{"formula": "Pd2Cl5F3", "sg": "Cm", "case": "-1.2% equibiaxial strain in (001)", "xc": "r²SCAN", "lattice constant a [Å]": 9.467, "lattice constant b [Å]": 7.630, "lattice constant c [Å]": 7.043, "density [g/cm³]": 3.891, "mean distance to the nearest neighbour [Å]": 2.111, "shortest distance from Pd to its first shell of neighbours [Å]": 1.868}
{"formula": "Lu2ZrN3", "sg": "P-3m1", "xc": "r²SCAN", "formation energy [eV/atom]": -2.06}
{"formula": "LuPtGe3", "sg": "I4mm", "xc": "GGA-PBEsol", "volume [Å³/atom]": 18.9}
{"formula": "Si7C", "sg": "Amm2", "case": "fixed Ge7C cell", "xc": "GGA-PBEsol", "remark": "without LO-TO splitting", "highest zone-center phonon frequency [cm-1]": 536}
{"formula": "La3YBi4", "sg": "Cmmm", "xc": "MACE-MPA-0 (machine-learned potential)", "bulk modulus [GPa]": 48}
{"formula": "rutile MoO2", "sg": "P42/mnm", "xc": "HSE", "remark": "without LO-TO splitting", "highest zone-center phonon frequency [cm-1]": 584, "experiment": "MoO2 (monoclinic, P21/c): highest zone-centre phonon = 740 cm⁻¹ (film, Raman spectroscopy)"}
{"formula": "BaSrMoWO8", "sg": "I-4m2", "xc": "HSE", "theoretical band gap [eV]": 5.63}
{"formula": "TiNi2As2", "sg": "P-3m1", "xc": "GGA-PBEsol", "formation energy [eV/atom]": -0.53}
{"formula": "Sb3GaS4Te2", "sg": "Cm", "xc": "HISS+SOC", "theoretical band gap [eV]": 1.13}
{"formula": "OsO4", "sg": "I-42m", "case": "at p = 6 GPa", "xc": "HSE06+D3", "lattice constant a [Å]": 4.137, "density [g/cm³]": 6.383, "experiment": "OsO4 (C2/c) at ambient pressure: density = 5 g/cm³ (298 K)"}
{"formula": "La6LuScO2", "sg": "Fm-3m", "xc": "r²SCAN", "lowest optical phonon at the zone centre (negative if imaginary) [cm⁻¹]": 42.79}
{"formula": "MoN2", "sg": "P-6m2", "case": "-3% biaxial strain in the (0001) plane, other dimensions held", "xc": "rVV10", "energy relative to the unstrained cell [meV/atom]": 39.57, "mean in-plane stress, positive in tension [GPa]": -22.76}
{"formula": "Au2Ga2P2SbAs", "sg": "P2", "xc": "GGA-PBEsol", "formation energy [eV/atom]": -0.04}
{"formula": "Ba4Hf3O10", "sg": "I4/mmm", "case": "at p = 4 GPa", "xc": "r²SCAN", "volume [Å³/atom]": 15.1}
{"formula": "AcLaTl2Se3S", "sg": "Pm", "xc": "r²SCAN", "volume [Å³/atom]": 32.8}
{"formula": "BaCaLa2O5", "sg": "Immm", "xc": "GGA-PBEsol", "remark": "without LO-TO splitting", "highest zone-center phonon frequency [cm-1]": 688}
{"formula": "CoPdB2", "sg": "Amm2", "xc": "MACE-MPA-0 (machine-learned potential)", "remark": "without LO-TO splitting", "highest zone-center phonon frequency [cm-1]": 651}
{"formula": "Mo2SiGe3", "sg": "Amm2", "xc": "r²SCAN-L", "volume [Å³/atom]": 14.8}
{"formula": "NiCo3", "sg": "Pm-3m", "xc": "LDA", "remark": "without LO-TO splitting", "highest zone-center phonon frequency [cm-1]": 268}
{"formula": "MoRh2Cu", "sg": "I4/mmm", "xc": "MACE-MPA-0 (machine-learned potential)", "elastic constant C44 [GPa]": 128.1, "Poisson's ratio (Hill average)": 0.310, "longitudinal speed of sound in a polycrystal [km/s]": 5.919, "transverse speed of sound in a polycrystal [km/s]": 3.104, "elastic Debye temperature [K]": 430.2}
{"formula": "Ca2Sc2Si2O", "sg": "I4/mmm", "xc": "GGA-PBEsol", "lowest optical phonon at the zone centre (negative if imaginary) [cm⁻¹]": 147.7}
{"formula": "Nb2Ni3Co", "sg": "R-3m", "case": "at 5 GPa", "xc": "PET-MAD-S 1.6 (machine-learned potential)", "lowest optical phonon at the zone centre (negative if imaginary) [cm⁻¹]": 22.43}
{"formula": "SiC", "sg": "Cmmm", "case": "shear strain of +2.25% between the [010] and [100] directions", "xc": "rev-vdW-DF2", "energy relative to the unstrained cell [meV/atom]": 0.262, "shear stress [GPa]": 0.266}
{"formula": "Zn2Ag2Al", "sg": "I4/mmm", "xc": "GGA-PBEsol", "density of states within about 0.2 eV of the Fermi level [states/eV per atom]": 0.286, "shear modulus (Hill average) [GPa]": 28.72, "Young's modulus (Hill average) [GPa]": 78.75, "elastic constant C11 [GPa]": 173.7, "elastic constant C12 [GPa]": 54.53, "elastic constant C13 [GPa]": 82.84}